First-principles data

| crystal | space group | system | functional | result | lab value |
|---|---|---|---|---|---|
| greenockite (CdS) | - | - | PBEsol | calculated band gap 1.09 eV | band gap 2.4 eV (295 K) |
| PdNiGe | Pmn21 | (100) surface, 5.8 Å film | PBE | work function 4.64 eV | - |
| Ru2NiPt3Al6 | No. 8 | - | PBEsol | density of states within about 0.4 eV of the Fermi level 0.367 states/eV per atom; energy of mixing from RuNi2Al3 and RuPt2Al3 in the Cmmm structure 5.499 meV/atom | - |
| scheelite-type PbWO4 | No. 88 | - | PBEsol | volume 14.8 Å³/atom | volume 15.28 Å³/atom (diffraction) |
| WMoSi4 | No. 12 | - | PBEsol | lattice constant a 8.450 Å; lattice constant b 3.198 Å; lattice constant c 6.396 Å; density 8.140 g/cm³; mean distance to the nearest neighbour 2.592 Å; β of the conventional cell 112.2 ° | - |
| orthorhombic GeS | Pnma | - | vdW-DF-cx | calculated smallest direct gap 1.129 eV | smallest direct gap 1.6 eV (single crystal, room-temperature absorption) |
| Cd3Hg2S3Se2 | No. 160 | I on the S site (next to 4 Cd), substitution level 1/12 | PBE | lattice constant a 4.328 Å; lattice constant c 52.90 Å; mean distance from the doped site to its 4 nearest neighbours 3.013 Å; change in volume per atom 2.812 % | - |
| NiSiAs(110) | No. 216 | slab thickness = 3.9 Å | LDA | mean distance to the nearest neighbour 2.276 Å; distance between the film's outermost nuclei 2.353 Å; shortest distance between two atoms 2.225 Å | - |
| ZrSnS4 | Imma | (110) surface, 7.7 Å film | optB88-vdW | calculated smallest direct gap 0.899 eV | - |
| ZrTiGe2Si2 | C2 | Al substituting for Si (14-fold site), 1 in 12 | PET-OMat-S (machine-learned potential) | substitution energy 0.24 eV | - |
| TiTaCN | No. 160 | - | PET-OMAD-S (machine-learned potential) | volume 10.2 Å³/atom | - |
| MoO3-II | - | - | HSE06@PBE | calculated widest gap near the Fermi level 3.345 eV; calculated gap between filled and empty levels 3.345 eV | MoO3 (Pnma): band gap 2.9 eV (crystalline) |